Computed values

| crystal | space group | system | functional | remark | result | measured |
|---|---|---|---|---|---|---|
| PbZrS3 | Pnma, No. 62 | (010) face, thickness t = 3.7 Å | HSE06@PBE | - | computed band gap 3.25 eV | - |
| InGaP2 | Pmn21, No. 31 | Si_Ga, -2.25% (001) epitaxial strain, dopant fraction 1/8 | SevenNet-l3i5 (machine-learned potential) | - | substitution energy 0.35 eV | - |
| β-tin Si | I41/amd | (001) surface, 16.5 Å film | SevenNet-0 (machine-learned potential) | - | surface energy 0.63 J/m2 | Si (Fd-3m): surface energy = 1.23 J/m² ({111} implied) |
| BiSbSe2Te | R3m | sheet, 2 layers | optB86b-vdW | - | electron affinity 4.91 eV | - |
| NiSi2 | Fm-3m | - | SevenNet-l3i5 (machine-learned potential) | - | volume 13.4 Å³/atom | volume = 13.17 Å³/atom (diffraction) |
| In4TeSeS2 | P3m1 | neutral In-on-S antisite (site 1 of 2), 32-atom cell | PBE+D3(BJ) | doubtful | net spin moment of the cell 0.415 μB; largest spin moment on one atom 0.043 μB | - |
| Hg4SnGeSe8 | C2, No. 5 | - | DFT (PBE) | - | mean distance from Sn to its 4 nearest neighbours 2.583 Å; mean distance from Ge to its 4 nearest neighbours 2.421 Å | - |
| MgZnSi2O6 | R3, No. 146 | neutral Zn_Mg, relative to the pure elements, supercell of 40 atoms | DFT (PBEsol) | - | defect formation energy 2.96 eV | - |
| InGaAlSb3 | Imm2, No. 44 | (100) face, thickness t = 8.9 Å | hybrid DFT (HSE06) | - | computed band gap 1.22 eV | - |
| Ti4MoN5 | C2/m, No. 12 | - | DFT (r2SCAN) | - | density of states within about 0.4 eV of the Fermi level 0.390 states/eV per atom | - |
| GaB2P3 | Cmc21, No. 36 | - | PBEsol+D3 | - | energy of formation -0.26 eV/atom | - |
| Sn4SeS3 | Pm-3m | - | DFT (r2SCAN) | doubtful: it includes the strain energy of another functional's geometry | energy of mixing from SnSe and SnS in the Fm-3m structure 10.78 meV/atom | - |
| Bi3Sb3Se8S | - | sheet | PBE+D3(BJ) | - | hole mass (harmonic mean over directions) 0.996 m_e | - |
| SnSi2Ge3N8 | Pm | - | PET-OMat-S+D3(BJ) (machine-learned potential) | - | volume 12.4 Å³/atom | - |
| WMoTe4 | - | sheet | DFT (PBEsol) | - | work function 4.47 eV | - |
| Ta3Nb4VN8 | Cm, No. 8 | - | DFT (r2SCAN) | - | mean distance from N to its 6 nearest neighbours 2.211 Å | - |
| MgCdZn3Se5 | Imm2, No. 44 | (100) face, thickness t = 8.2 Å | HSEsol | - | computed smallest direct gap 2.696 eV | - |
| NbMoN2 | P-6m2, No. 187 | - | PW91 | - | density of states within about 0.2 eV of the Fermi level 0.440 states/eV per atom; mean Fermi velocity 4.009 10⁵ m/s | - |
| CoCu | C2/m, No. 12 | - | DFT (PBE) | - | lattice constant a 8.317 Å; lattice constant b 2.499 Å; lattice constant c 4.462 Å; density 8.888 g/cm³; mean distance to the nearest neighbour 2.449 Å; β of the conventional cell 99.19 ° | - |
| MgZnO2 | Cm | (010) surface, 8.1 Å film | DFT-LDA | - | mean distance to the nearest neighbour 1.902 Å; distance between the film's outermost nuclei 6.473 Å; shortest distance between two atoms 1.836 Å | - |
| Hf2ZrS6 | - | neutral Hf vacancy in a sheet, 36-atom cell | DFT (PBEsol) | doubtful: the cell's symmetry or starting geometry may have kept it from a lower structure | work function 6.51 eV | - |
| CaHfPt2 | Amm2 | (010) surface, 8.5 Å film | DFT (PBEsol) | - | density of states within about 0.2 eV of the Fermi level 0.618 states/eV per atom | - |
| PtNi2 | - | (110) surface slab, film thickness ~8 Å, {100}-oriented with respect to the parent cubic axes, Au in place of the outermost Pt | DFT-LDA | - | net moment 0.46 μB/atom | - |
| Ni2MnAl | P4/mmm, No. 123 | - | DFT (PBEsol) | - | volume 11.7 Å³/atom | - |
| Ga2AlAs2Sb | P3m1 | (11-20) surface, 6.2 Å film | hybrid DFT (HSE06) | - | computed band gap 0.81 eV | - |
| CrPAs | C2/m, No. 12 | (100) face, thickness t = 7.3 Å | DFT (PBE) | doubtful: it includes the strain energy of another functional's geometry | surface energy 1.25 J/m2 | - |
| Ge4P2BrCl | - | Se_Cl in a sheet, sublattice concentration 1/4 | DFT (PBEsol) | - | computed widest gap near the Fermi level 1.086 eV; computed gap between filled and empty levels 0.000 eV | - |
| Sb4SeSTe4 | Pm, No. 6 | two-dimensional (2D) nanosheet, 2-layer slab | optB88-vdW | doubtful | ionization energy 5.15 eV | - |
| Co2Cu | P-3m1, No. 164 | (10-10) face, thickness t = 10.7 Å | DFT (PBEsol) | - | surface energy 2.63 J/m2 | - |
| w-BN | P63mc | (11-20) surface, 8.9 Å film | DFT (PBEsol) | - | mean distance to the nearest neighbour 1.506 Å; distance between the film's outermost nuclei 7.549 Å; shortest distance between two atoms 1.414 Å | - |
| Sn2S3Se | Cm, No. 8 | - | rev-vdW-DF2 | - | energy of formation -0.46 eV/atom | - |
| Li8ZrO6 | R-3, No. 148 | N_O, N doping level: 16.7% | DFT (PBEsol) | - | lattice constant a 5.509 Å; lattice constant c 15.58 Å; mean distance from the doped site to its 7 nearest neighbours 2.117 Å; change in volume per atom 2.926 % | - |